UOF₂ [Cmcm] by r2SCAN → V/N 12.4 Å³/atom
Sb₂Te₃ [C2/m] by r2SCAN+rVV10 → V/N 33.3 Å³/atom [experiment: Sb2Te3 (R-3m): volume = 31.24 Å³/atom (diffraction)]
Lu6WO12 [R-3] by PBE → V/N 13.1 Å³/atom
PdAg₂Cl₆ [P312] by r2SCAN → V/N 23.1 Å³/atom